3R-CaSi2 (R-3m): calculated and measured properties

Lattice constant a
- calculated, DFT (PBEsol): 3.81 Å
- calculated, r2SCAN meta-GGA: 3.837 Å
- measured: 3.825 Å (3-layer polytype, powder X-ray diffraction)

Resistivity at 300 K
- calculated, r2SCAN meta-GGA: 42 μΩ cm
- calculated, DFT (PBEsol): 34.88 μΩ cm
- measured: 33.2 μΩ cm (3-layer polytype, polycrystal, 273 K)

Band gap
- calculated, r2SCAN meta-GGA: 0.00 eV
- calculated, optB86b-vdW: 0.00 eV
- calculated, rev-vdW-DF2: 0.00 eV
- calculated, optB88-vdW: 0.00 eV
- calculated, vdW-DF: 0.00 eV
- calculated, TM: 0.00 eV
- calculated, rSCAN: 0.00 eV
- calculated, DFT (PBEsol): 0.00 eV
- calculated, HSE06 hybrid DFT: 0.00 eV
- calculated, DFT-LDA: 0.00 eV
- calculated, PW91: 0.00 eV
- calculated, DFT (PBE): 0.00 eV
- calculated, r2SCAN+rVV10: 0.00 eV
- calculated, revPBE: 0.00 eV
- measured: 0 eV (3-layer polytype, metallic, no gap)